Calculated properties

full-Heusler MnCo$_{2}$Si, Mn-site W, 1/8 substitution by r²SCAN → a-axis lattice constant 5.622 angstrom, ⟨d$_{NN}$⟩ (dopant site, 8-fold coordination) 2.429 angstrom, ΔV$_{atom}$/V$_{atom}$ 2.038 %
Se4 V3 (space group C2/m) by GGA-PBEsol (remark: not the ground state) → a-axis lattice constant 13.06 angstrom, unit-cell parameter b 3.334 angstrom, lattice constant c 6.085 angstrom, density 6.518 g/cm³, mean nearest-neighbour distance 2.456 angstrom, lattice angle β of the conventional cell 115.6 ° [lab value: a = 13.247, b = 3.463, c = 6.204 Å (single crystal, single-crystal structure refinement, on the paper's own axes)]
Ga3 Ge1 Pd2 Y3 (space group P$\bar{6}$2m) by r²SCAN → a-axis lattice constant 7.406 angstrom, lattice constant c 3.798 angstrom, density 7.008 g/cm³, mean nearest-neighbour distance 2.800 angstrom, closest atom–atom distance 2.734 angstrom
Ag1 Ga1 Sr2 (space group P2$_{1}$/m), Sr-site Ba (next to 4 Ag and 3 Ga), 1/16 substitution by r²SCAN → a-axis lattice constant 6.085 angstrom, unit-cell parameter b 4.778 angstrom, lattice constant c 9.050 angstrom, ⟨d$_{NN}$⟩ (dopant site, 7-fold coordination) 3.477 angstrom, ΔV$_{atom}$/V$_{atom}$ 0.680 %
TaMoFe4 (space group F-43m), W substituting for Mo, 1 in 4 by r²SCAN → a-axis lattice constant 6.818 angstrom, ⟨d$_{NN}$⟩ (dopant site, 16-fold coordination) 2.856 angstrom, ΔV$_{atom}$/V$_{atom}$ -0.158 %
ordered Sn$_{0.25}$Ge$_{0.75}$Se$_{2}$ (space group C2), Se-site Te (site 4 of 4), 1/24 substitution by r²SCAN → a-axis lattice constant 8.554 angstrom, unit-cell parameter b 9.735 angstrom, lattice constant c 8.575 angstrom, ⟨d$_{NN}$⟩ (dopant site, 2-fold coordination) 2.650 angstrom, ΔV$_{atom}$/V$_{atom}$ 1.363 %
N2 Te1 U2 (space group I4/mmm), N-site O, 1/10 substitution by GGA-PBEsol → a-axis lattice constant 3.832 angstrom, lattice constant c 12.38 angstrom, ⟨d$_{NN}$⟩ (dopant site, 4-fold coordination) 2.268 angstrom, ΔV$_{atom}$/V$_{atom}$ 0.231 %
Al2 In1 Ir3 (space group P4/mmm) by r²SCAN → a-axis lattice constant 2.988 angstrom, lattice constant c 9.781 angstrom
Ag1 Mg6 Pt5 (space group P2/m) by r²SCAN → a-axis lattice constant 4.643 angstrom, unit-cell parameter b 5.951 angstrom, lattice constant c 6.948 angstrom, density 10.76 g/cm³, mean nearest-neighbour distance 2.727 angstrom, lattice angle β of the conventional cell 98.99 °
Ti2Nb4CN5 (space group P1), P substituting for N (site 1 of 5), 1 in 15 by r²SCAN → a-axis lattice constant 4.405 angstrom, unit-cell parameter b 5.406 angstrom, lattice constant c 6.272 angstrom, ⟨d$_{NN}$⟩ (dopant site, 6-fold coordination) 2.409 angstrom, ΔV$_{atom}$/V$_{atom}$ 3.049 %
Mo2 Nb1 O8 V1 (space group Cmmm) by r²SCAN (remark: not the ground state) → a-axis lattice constant 6.707 angstrom, unit-cell parameter b 6.815 angstrom, lattice constant c 5.739 angstrom
Si1 W2 (space group Fddd), Si-site Ga, 1/12 substitution by r²SCAN → a-axis lattice constant 4.865 angstrom, unit-cell parameter b 8.468 angstrom, lattice constant c 16.86 angstrom, ⟨d$_{NN}$⟩ (dopant site, 10-fold coordination) 2.556 angstrom, ΔV$_{atom}$/V$_{atom}$ 0.475 %
K3H2GeNO3 (space group P-1) by HSE06 → a-axis lattice constant 6.411 angstrom, unit-cell parameter b 6.726 angstrom, lattice constant c 7.219 angstrom
Au1 Ni1 Sb1 Sn1 (space group P3m1), Sn-site Cd, 1/9 substitution by r²SCAN → a-axis lattice constant 4.132 angstrom, lattice constant c 5.356 angstrom, ⟨d$_{NN}$⟩ (dopant site, 6-fold coordination) 2.782 angstrom, ΔV$_{atom}$/V$_{atom}$ -0.373 %
zinc hexafluorotitanate (space group R$\bar{3}$), Zn-site Cd, 1/4 substitution by r²SCAN (remark: doubtful) → a-axis lattice constant 5.170 angstrom
N3 Ti2 Zr1 (space group P$\bar{3}$m1), Ti-site Mn (site 1 of 2), dopant: Mn, 25% by GGA-PBEsol → a-axis lattice constant 3.056 angstrom, lattice constant c 14.63 angstrom, ⟨d$_{NN}$⟩ (dopant site, 6-fold coordination) 2.043 angstrom, ΔV$_{atom}$/V$_{atom}$ -2.604 %